perovskite CdSnO₃(100) slab, 11.2-Å-thick slab
functional: r2SCAN meta-GGA
computed bandgap: 1.5 eV
lab value: bulk CdSnO3 (Pnma): band gap = 3.0 eV (powder)